Computed values

r²SCANh run on vacancy-ordered double perovskite Cs2SnBr6 (Fm-3m) finished: computed band gap = 2.53 eV
DD-RSH-CAM with spin-orbit coupling run on BaCuFTe (#129), on the r2SCAN structure finished: computed band gap = 2.40 eV; vs experimental value: band gap = 2.3 eV